According to DFT (r2SCAN), a neutral Ga_{In} center in ordered In₀.₅Ga₀.₅F₃ (P3̄1c) (calculated in a cell of 48 atoms) has a calculated widest gap near the Fermi level of 5.392 eV and a calculated gap between filled and empty levels of 5.392 eV.

At the DFT-PBEsol level, Ba₂CdAsBi (Cmc2₁) (remark: without LO-TO splitting) shows a top optical phonon of 151 cm⁻¹.

According to DFT (r2SCAN), the (010) surface of Ga3AlN2As2 (Cm) (3.5 Å film) has a mean distance to the nearest neighbour of 1.958 Å, a distance between the film's outermost nuclei of 2.890 Å and a shortest distance between two atoms of 1.784 Å.

According to SevenNet-l3i5 (machine-learned potential), Al₂Zn₃Mg₂ (C2/m) (remark: doubtful: it relaxed to a cell whose proportions differ from the given one's by over 8%; without LO-TO splitting) has a top optical phonon of 275 cm⁻¹.

At the hybrid DFT (HSE06) level, an ordered CaS₀.₈Se₀.₂(010) slab (C2/m) (4.0 Å thick) shows an electron affinity of 1.9 eV.

According to r2SCAN0, a neutral Sb_{In} center in In₂SbBi (P4̄m2) (calculated in a cell of 32 atoms) has a calculated gap between filled and empty levels of 0.000 eV.

At the DFT (r2SCAN) level, the (311) surface of L12 Pt3Ag (Pm-3m) (4.8 Å film) shows a density of states within about 0.2 eV of the Fermi level of 0.895 states/eV per atom.

At the hybrid DFT (HSE06) level, Rh₄Cr₃ (C2/m) shows a density of states within about 0.4 eV of the Fermi level of 0.738 states/eV per atom.

At the DFT (r2SCAN) level, a Rb₂GeBr₂I₂(100) slab (I4/mmm) (13.6 Å thick) shows an electron affinity of 3.6 eV.

According to DFT (r2SCAN), an atomically thin sheet of Zr₆S₃Se₈Cl (intermediate pair configuration) has a calculated widest gap near the Fermi level of 1.091 eV and a calculated gap between filled and empty levels of 0.000 eV.

According to DFT-PBEsol, a Cu₂Ti₃O(001) slab (P4₁32) (5.0 Å thick) has a surface energy of 2.3 J/m².

According to DFT (r2SCAN), a Bi_{Sb} center in SnPt₅Sb (P4/mmm) (1 of 4 replaced) has a substitution energy of 1.0 eV.

According to DFT (LDA), PbBa₂F₆ (Immm) has a calculated smallest direct gap of 5.117 eV.

At the DFT (LDA) level, a neutral Ag vacancy in AgCu4In (F-43m) (24-atom cell, from the pure elements) (remark: doubtful: it includes the strain energy of another functional's geometry) shows a defect formation energy of 1.1 eV.

According to hybrid DFT (HSE06), Bi substituting for Al (site 3 of 3) in WAl5 (P6322) (1 in 30) has a density of states within about 0.4 eV of the Fermi level of 0.189 states/eV per atom.

According to DFT (r2SCAN), an AgPt₂Mg₆(101̄1) slab (P3̄m1) (10.8 Å thick) has a surface energy of 0.9 J/m².

At the r2SCAN+rVV10 level, an OsCoF₆(112̄0) slab (R3̄) (7.8 Å thick) shows a calculated band gap of 0.5 eV.

According to DFT-PBEsol, RuIr₃O₈ (R3̄) has an energy of formation of -0.9 eV per atom.

At the DFT-PBEsol level, the (11-20) surface of Ta4Al2CN (P-3m1) (4.5 Å film) shows a work function of 3.8 eV.

According to PET-OMAD-S (machine-learned potential), half-Heusler CdNaAs has a volume of 23 Å³ per atom. In the lab, CdNaAs (Pnma) shows a volume of 22.71 Å³/atom (diffraction).

At the hybrid DFT (HSE06) level, a Cl_{S} center in ordered Mg₀.₇₅Cd₀.₂₅S (P4̄3m) (1 of 16 replaced) shows a substitution energy of 1.7 eV.

According to DFT (r2SCAN), Si substituting for O (3-fold site) in SrSnO3 (Imma) (1 in 18) has a substitution energy of 8.6 eV.

According to DFT-PBEsol, InZnAsTe (R3m) has an elastic constant C33 of 96.51 GPa, an elastic constant C44 of 20.59 GPa, a Poisson's ratio (Hill average) of 0.297, a longitudinal speed of sound in a polycrystal of 3.881 km/s, a transverse speed of sound in a polycrystal of 2.086 km/s and an elastic Debye temperature of 228.0 K.

At the DFT-PBEsol level, LaPtSi2 (Cmcm) shows a volume of 19 Å³ per atom.